First-principles data

With r2SCAN, we obtain for LaRuSi (P4/nmm, No. 129) ((001) in-plane biaxial strain of -4.5%) a cell volume per atom of 21 Å^3/atom. Measurements on unstrained LaRuSi (P4/nmm) find a volume of 20.92 Å³/atom (diffraction).
Calculations on SrCeO3 (P3m1, No. 156) ((0001) in-plane biaxial strain of -2%) with PBEsol+U yield a calculated direct gap Eg,dir of 2.486 eV.
Calculations on a nanosheet of Sn4S2SeTe with SCAN (remark: doubtful: it relaxed to a cell whose proportions differ from the given one's by over 8%) yield a CBM effective mass of 0.26 m_e.
Calculations on SnCdO2 (P4/nmm, No. 129) with PBE+D3(BJ) yield a density of 6.729 g cm⁻³, an average nearest-neighbor distance of 2.241 Å, an a-axis lattice constant of 4.053 Å, a lattice parameter c of 7.904 Å and an average Cd-site bond length (4 nearest neighbors) of 2.224 Å.
Calculations on Mg2TlAl (F-43m) (on the lattice of Mg2TlIn) with rSCAN yield an electronic density of states near the Fermi level (within about 0.2 eV) of 0.405 states/eV per atom.
With PBEsol, we obtain for NaAlTe2 (P3m1) a formation enthalpy of -0.4 eV/atom.
Calculations on W2Mo2S3Se5 (P3m1, No. 156) ((0001) in-plane biaxial strain of -1%) with LDA yield a CBM effective mass of 0.53 m_e.
Calculations on empressite (AgTe) with PET-OMat-S (machine-learned potential) yield a cell volume per atom of 27 Å^3/atom. As measured, it has a volume of 25.74 Å³/atom (diffraction).